Calculated properties

[hybrid DFT (HSE06)] Ba1 H1 I1 Se1 (space group P6₃mc): formation energy = -1.38 eV per atom
[DFT-PBEsol] O6 Pb3 W1 (space group Fm-3m), under 3 GPa: volume = 15.3 Å³ per atom
[DFT (r2SCAN)] Mn1 S1 (space group P6₃/mmc) (remark: not the ground state; doubtful): volume = 18.0 Å³ per atom [experimental value: Mn1 S1 (F-43m): volume 21.95 Å³/atom (diffraction)]
[PET-OMAD-S (machine-learned potential)] H2 Lu1 O2 S2 Y1 (space group Pm), ε_biax = -1.2% in the (001) plane: volume = 14.5 Å³ per atom